Computed values

Crystal	Space group	System	Method	Remark	Result	experimental value
PtPdSi2	No. 11	-	RPBE	doubtful: it includes the strain energy of another functional's geometry	formation energy -0.6 eV atom⁻¹	-
NaLaZr2O6	No. 225	-	GGA-PBE	-	formation energy -3.1 eV atom⁻¹	-
ordered Ti0.75Zr0.25Si	No. 47	-	GGA-PBE	-	cell volume per atom 16 Å³ per atom	-
ZrSnSe4	No. 10	-	DFT-LDA	-	cell volume per atom 24 Å³ per atom	-
hcp Co	P63/mmc	+1% uniaxial strain along [0001]	GGA-PBEsol	-	cell volume per atom 10 Å³ per atom	unstrained Co (P63/mmc): volume 11.07 Å³/atom (diffraction)
Cs2AgScCl6	No. 225	-	LAK	-	cell volume per atom 29 Å³ per atom	-
ordered Ta0.25Nb0.75P	No. 25	-1.2% biaxial strain in the (010) plane	SCAN	-	calculated band gap 0.0 eV	-
PbGeCSi	No. 156	-	GGA-PBEsol	-	unit-cell edge length a 3.818 angstrom; lattice parameter c 12.52 angstrom; theoretical density 6.721 g/cm^3; mean NN distance 2.218 angstrom; shortest C–neighbor distance in the first coordination shell 1.878 angstrom; maximum first-shell C–neighbour separation r_max 2.326 angstrom	-